Calculated properties

CoAl2O4 (Fd-3m) by PBE+U -> theoretical smallest direct gap 3.924 eV [experiment: CoAl2O4 (Fd-3m): band gap = 3.9 eV (powder, nanostructure, diffuse reflectance)]
WSeTe, sheet, -2% biaxial strain in its plane by WC -> theoretical smallest direct gap 1.785 eV
CdZn5S6 (P3m1) by HSE06@PBE -> theoretical smallest direct gap 2.636 eV
Mn2TiSnO6 (R3) by HSE06 -> theoretical smallest direct gap 2.807 eV, highest spin moment of any atom 4.547 μB
δ-GaSe, +1.2% (0001) biaxial strain by vdW-DF-cx -> theoretical smallest direct gap 0.489 eV [experiment: GaSe (P63mc): band gap = 2.3 eV (film, 3 layers, 77 K, scanning tunnelling spectroscopy)]
ordered Mg2Ge0.5Si0.5O4 (C2/m) by HSE06@PBE -> theoretical smallest direct gap 5.027 eV
SrTiO3 (Amm2) by GW (G0W0@PBE) -> theoretical smallest direct gap 3.806 eV [experiment: SrTiO3 (cubic perovskite): smallest direct gap = 3.75 eV (Γ-Γ)]
ScGaN2 (R-3m) by PBE -> theoretical smallest direct gap 2.896 eV
MgZn2O3 (P3m1), under 8 GPa by PBE -> theoretical smallest direct gap 1.335 eV [experiment: MgZn2O3 (alloy, P63mc): band gap = 3.99 eV (film, optical transmission)]
wurtzite BeSe, -1.5% (0001) biaxial strain by GW (G0W0@PBE) -> theoretical smallest direct gap 5.502 eV [experiment: unstrained BeSe (zincblende, F-43m): smallest direct gap = 5.5 eV (direct gap at zone centre)]
As2Se3, sheet by MS2 -> theoretical smallest direct gap 1.271 eV
KScTi2O6 (P4/mmm) by HSE06 -> theoretical smallest direct gap 3.339 eV
hexagonal WO3 (P6/mmm), ε_[11-20] = +1%, uniaxial by HSE06@PBE -> theoretical smallest direct gap 2.864 eV [experiment: unstrained WO3 (P21/c): smallest direct gap = 3.5 eV (direct optical gap, photoelectrochemical)]
ordered W0.5Mo0.5S1.5Te0.5 (P3m1) by r2SCAN -> theoretical smallest direct gap 1.401 eV
Pb3SnS4 (P4/mmm), +0.8% (110) biaxial strain by LAK -> theoretical smallest direct gap 0.648 eV
YScInN3 (P3m1), lattice parameters set to YScGaN3 values by HSE06 -> theoretical smallest direct gap 3.201 eV
TaVO5 (Cm) by PBEsol -> theoretical smallest direct gap 1.766 eV
Na2In2GeS6 (Cc), ε_[001] = +0.8%, uniaxial by HSE06@PBE -> theoretical smallest direct gap 3.362 eV [experiment: unstrained Na2In2GeS6 (Cc): band gap = 3.17 eV (powder, 298 K, UV-vis diffuse reflectance)]
ScNbO4 (P-4m2), under 8 GPa by PBE -> theoretical smallest direct gap 2.212 eV [experiment: ScNbO4 (monoclinic wolframite-type, P2/c) at ambient pressure: band gap = 4.8 eV (powder, UV-vis diffuse reflectance)]
hexagonal Na3Sb, under 8 GPa by HSE06@PBE -> theoretical smallest direct gap 1.810 eV [experiment: Na3Sb (hexagonal, Na3As type, P63/mmc): band gap = 1.1 eV (n-type)]
KCa4AsO3 (P-6m2), -1% biaxial strain in the (10-10) plane by PBEsol -> theoretical smallest direct gap 1.659 eV
ordered Ge0.3Si0.7 (Imm2), under 6 GPa by r2SCAN -> theoretical smallest direct gap 0.527 eV
ordered In0.5Al0.5N (P3m1) by HSE06@PBE -> theoretical smallest direct gap 1.244 eV [experiment: In0.5Al0.5N (alloy, wurtzite, P63mc): optical gap = 2.56 eV (film, sputtered on sapphire, degenerate n-type 10^20-10^21 cm-3, Burstein-Moss shifted)]
cubic perovskite BaTiO3 by GW (G0W0@LDA) -> theoretical smallest direct gap 3.286 eV [experiment: band gap = 3.41 eV (thermal gap from high-temperature equilibrium conductivity (above 600 C), conductivity minimum vs PO2)]